Simulation summary

According to r²SCAN, the rubidium vanadium chloride RbVCl3 (P63/mmc, No. 194) has a crystal density of 3.12 g cm⁻³, an energy relative to the most stable decomposition products of -45 meV atom⁻¹ and a cohesive energy of 3.85 eV/atom.
According to r²SCAN, the barium uranium oxide BaU2O7 (I41/amd, No. 141) has a formation energy per atom of -3.38 eV/atom. In the lab, it shows a formation enthalpy of -3237.2 kJ/mol (298.15 K, solution calorimetry).
According to GGA-PBEsol, TlInS2 (I4/mcm) has an atomic volume of 24.8 Å³ per atom. Measurements on TlInS2 (P63/mmc) find a volume of 23.43 Å³/atom (diffraction).
According to GGA-PBE, V5SnB2 (I4/mcm) has a bulk modulus K of 173 GPa.